First-principles data

| formula | symmetry | case | method | remark | result | lab value |
|---|---|---|---|---|---|---|
| intermetallic BaYPt4 | F-43m, #216 | - | r2SCAN | - | wavenumber of the lowest-lying optical phonon at the Brillouin zone centre (negative if imaginary) 64.19 cm⁻¹ | - |
| titanium hafnium niobium oxide (TiHf2NbO8) | Cm, #8 | - | PBEsol | doubtful: the average over energy may be far from the value at the Fermi level itself, and can even change the other way | average DOS within approximately ±0.4 eV of the Fermi level 0.591 states/eV per atom | - |
| nickel monosilicide | Pmmn, #59 | under +1.12% shear between [001] and [010] | HSE06 | - | calculated band gap 0.00 eV | unstrained NiSi (Pnma): band gap 0 eV (a metal, no gap) |
| Mg2Hg3ZnS6 | P3m1 | - | PBEsol | - | θD^el 211.7 K | - |
| magnesium lead tin telluride (Mg2PbSnTe4) | P2/m, #10 | - | PET-OMat-S (machine-learned potential) | without LO-TO splitting | highest phonon wavenumber at q = 0 (without LO–TO splitting) 187 cm⁻¹ | - |
| ordered Hf0.75Ti0.25O2 | P-4m2, #115 | - | PBEsol | - | atomic volume 10.6 Å³/atom | - |
| HfMnSb | P4/nmm | - | MACE-MPA-0 (machine-learned potential) | - | wavenumber of the lowest-lying optical phonon at the Brillouin zone centre (negative if imaginary) 63.53 cm⁻¹ | - |
| KAuC2N2 | R-3m, #166 | - | HSE06 | - | calculated band gap 4.76 eV | - |
| potassium magnesium copper telluride (KMgCuTe2) | P2/c, #13 | - | PBEsol | - | calculated band gap 1.81 eV | - |
| lead mercury selenide (PbHgSe2) | Amm2, #38 | - | LDA | - | average DOS within approximately ±0.2 eV of the Fermi level 0.363 states/eV per atom; average Fermi velocity 3.894 10⁵ m/s | - |
| Sn7STe6 | C2/m | - | PET-OMAD-S (machine-learned potential) | - | shear modulus (VRH average) 21.75 GPa; polycrystalline Young's modulus (Hill) 56.28 GPa; ν_VRH 0.294; isotropic aggregate VP 3.391 km/s; transverse elastic wave velocity in the polycrystal 1.832 km/s; θD^el 196.3 K | - |
| intermetallic Sc5Pb3 | P6_3/mcm, #193 | - | r2SCAN | - | atomic volume 24.3 Å³/atom | volume 23.90 Å³/atom (diffraction) |
| BClBrI | P21/m | +0.5% biaxial strain in the (010) plane | G0W0+BSE | - | binding energy Eb of the lowest-energy direct exciton 2.614 eV; lowest optically allowed excitonic transition energy 5.154 eV; BSE refractive index at 589 nm 1.700 | - |
| V11Co | Immm | - | r2SCAN | - | a-axis lattice constant 4.243 angstrom; length of lattice vector b 5.921 angstrom; lattice constant c 12.31 angstrom; theoretical density 6.652 g/cm3; average nearest-neighbour interatomic distance 2.516 angstrom; minimum first-shell coordination distance d_min of V 2.513 angstrom | - |
| SrCuMn2F8 | Cmmm | - | PBEsol | - | atomic volume 13.8 Å³/atom | - |
| intermetallic YHfIr2 | P4/mmm, #123 | - | RPA@r2SCAN | - | enthalpy of formation -0.92 eV per atom | - |
| VPt3 | Pm-3m | - | PBEsol+SOC | - | magnetic moment per atom 0.32 μ_B/atom | saturation moment per atom 0.025 μB (4.2 K, high-field magnetization to 150 kOe) |
| thallium rhodium fluoride (Tl2RhF6) | Fm-3m, #225 | - | r2SCAN | - | a-axis lattice constant 8.467 angstrom; theoretical density 6.847 g/cm3; average nearest-neighbour interatomic distance 2.161 angstrom; minimum first-shell coordination distance d_min of Rh 1.922 angstrom; longest center-to-vertex distance in the Rh coordination polyhedron 1.922 angstrom | - |
| intermetallic Cu3Pb | Pmmn, #59 | - | PBEsol | - | enthalpy of formation 0.16 eV per atom | - |
| tantalum tungsten niobium sulfide (TaWNb2S8) | P3m1, #156 | - | rVV10 | - | enthalpy of formation -1.08 eV per atom | - |
| calcium cobalt carbide (Ca3CoC4) | C2/m, #12 | - | PBEsol | - | enthalpy of formation -0.09 eV per atom | - |
| wurtzite HgTe | P63mc | - | PBEsol | - | enthalpy of formation -0.16 eV per atom | HgTe (F-43m): formation enthalpy -7.6 kcal/mol (298 K) |
| HfSnGe2O8 | C2/m, #12 | - | r2SCAN | - | B0 236 GPa | - |
| intermetallic Ba2CoAu | R3m, #160 | - | PBEsol | - | average DOS within approximately ±0.2 eV of the Fermi level 1.146 states/eV per atom; spin polarisation near the Fermi level -30.22 %; maximum local spin moment 0.921 Bohr magnetons | - |
| HRhS2 | Pmn21 | +0.8% biaxial strain in the (010) plane | LDA | - | atomic volume 14.9 Å³/atom | - |
| intermetallic Ti3FeRh2 | P4/mmm, #123 | - | LDA | - | reflectance at 589 nm 54.83 %; optical constant n at 589 nm 3.809; extinction coefficient at 589 nm 3.256; optical constant n at 193 nm 0.851; extinction coefficient at 193 nm 2.455 | - |
| intermetallic Ta5Al | Cmmm, #65 | uniaxial strain ε = +2.25% along [010] | LDA | - | average DOS within approximately ±0.2 eV of the Fermi level 0.977 states/eV per atom | - |
| ZrV2Se4Te2 | P3m1, #156 | spin-paired calculation | r2SCAN+rVV10 | doubtful: it includes the strain energy of another functional's geometry | ΔE with respect to the FM-initialized state 303.8 meV per V atom | - |
| Nb3Mo2Ru | Cmmm | -0.75% biaxial strain in the (001) plane | r2SCAN | - | a-axis lattice constant 4.485 angstrom; length of lattice vector b 13.49 angstrom; lattice constant c 6.433 angstrom; theoretical density 9.758 g/cm3; average nearest-neighbour interatomic distance 2.754 angstrom; minimum first-shell coordination distance d_min of Ru 2.754 angstrom | - |
| C4H6Se2 | P21/c | - | rVV10 | - | calculated band gap 1.01 eV | - |
| KV2S2O | P4/mmm | -0.8% biaxial strain in the (001) plane | HSE03 | - | maximum local spin moment 1.716 Bohr magnetons | - |
| Sc3RhGaAl2SnGe | Ima2, #46 | - | LDA | doubtful: it includes the strain energy of another functional's geometry | enthalpy of formation -0.80 eV per atom | - |